ScKSiO4 in P31c; DFT-r2SCAN; magnetization M 0.0 μ_B/atom
BiSnIn4Ce2 in I4/mmm; DFT-PBEsol; log10 of the Kondo temperature T_K in K 2.0; Ce 4f⁰ weight in the Kondo model 3 %; 4f hybridization strength averaged over the 3 eV below the Fermi level 80 meV
MnCaSr3O5 in C2/m; r²SCAN+U; calculated VBM–CBM gap 3.0 eV
SnRb2As2 in Ibam; DFT-HSE06; calculated direct band gap 1.77 eV
Ga2LiIBr6 in P1; r²SCAN+rVV10; calculated VBM–CBM gap 3.4 eV
TiO2 in Im-3m; DFT-PBE; mean atomic volume 29 Å³ per atom [experiment: TiO2 (P42/mnm): volume 10.41 Å³/atom (diffraction)]
NbTi3Sb2 in Immm; DFT-PBE; magnetization M 0.0 μ_B/atom
Cd3K2RbSb3 in P-62m; HSEsol; mean atomic volume 35 Å³ per atom
Mn2MoCl7 in C2; r²SCAN+rVV10; mean atomic volume 23 Å³ per atom
ZnAgBa3P3 in P21/m; DFT-HSE06; calculated direct band gap 1.51 eV
NaOCN in Ima2; DFT-r2SCAN; mean atomic volume 13 Å³ per atom
Be2Cu5Y3Si5 in Imm2; DFT-PBE; formation energy from the elements -0.5 eV/atom
Fe2MnO2F4 in P-421m; r²SCAN+U; formation energy from the elements -2.4 eV/atom
Mg5Cu3O8 in Pccm; DFT-r2SCAN; ρ_calc 4.87 g/cm3; E_hull (compound itself excluded from the hull) 51 meV per atom; E_coh per atom 4.78 eV/atom
MnSO4 in I-42m; r²SCAN+U; maximum on-site magnetic moment 4.34 μ_B; saturation magnetisation μ_0M_s 0.00 T; energy of the lowest non-ferromagnetic order relative to the ferromagnetic state -9 meV per magnetic atom [experiment: MnSO4 (CrVO4 type): ordered moment 4.8 μB (for Mn, neutron diffraction)]
Sr3NiRu2O9 in P-3c1; DFT-HSE06; maximum on-site magnetic moment 1.74 μ_B; saturation magnetisation μ_0M_s 0.00 T
CdI2-type ZrSe2; r²SCAN+rVV10; mean atomic volume 26 Å³ per atom
RuFeTe4 in P21/c; DFT-r2SCAN; G 84 GPa; E 199 GPa
Al5Ni2Sc in Immm; DFT-PBE; magnetization M 0.0 μ_B/atom
KSbF6 in R-3; PBE0; formation energy from the elements -2.7 eV/atom
Ga2SeS in R3m; r²SCAN+D4; ρ_calc 4.50 g/cm3; E_hull (compound itself excluded from the hull) 12 meV per atom
Li3N4 in I4/mmm; DFT-r2SCAN; ρ_calc 1.69 g/cm3; E_hull (compound itself excluded from the hull) 108 meV per atom; E_coh per atom 3.65 eV/atom; DOS at E_F 0.28 per eV per atom
orthorhombic MnLaO3; DFT-r2SCAN; calculated VBM–CBM gap 0.0 eV [experiment: band gap 1.1 eV (perovskite)]
CoTlCl3 in P63/mmc, u: 7.5, double counting: following, kelvin: 600; PBEsol+DMFT at 600 K with U = 7.5 eV, paramagnetic; calculated paramagnetic-phase band gap from dynamical mean-field theory 3.1 eV; maximum persistent local magnetic moment along one axis in the paramagnetic state (DMFT) 2.9 μ_B; largest equal-time local moment ⟨m_z²⟩^(1/2) from dynamical mean-field theory (DMFT) 2.88 μ_B
Sn2Mg2Ba in P4/nmm; DFT-r2SCAN; magnetization M 0.0 μ_B/atom
GaCuBr4 in P-42c; DFT-r2SCAN; G 7 GPa; E 19 GPa
SnNa2Se2 in P-3m1; DFT-HSE06; calculated VBM–CBM gap 1.4 eV
CaSiF6 in R-3; an optimally tuned hybrid (PBE-based); calculated optimally tuned hybrid-functional separation between the lowest direct gap and the fundamental gap 0.00 eV; optimally tuned α_SR 49.2 %; second central moment of the Wannier function used in the tuning procedure 2.43 Å²
GaNiFe2 in P42/mmc; DFT-PBE; calculated VBM–CBM gap 0.0 eV
CoBiO3 in P21/c; r²SCAN+U; mean atomic volume 11 Å³ per atom
BiRuMgLu in F-43m; DFT-r2SCAN; magnetization M 0.0 μ_B/atom
TiFeCl4 in C2/m; r²SCAN+U+rVV10; magnetization M 0.0 μ_B/atom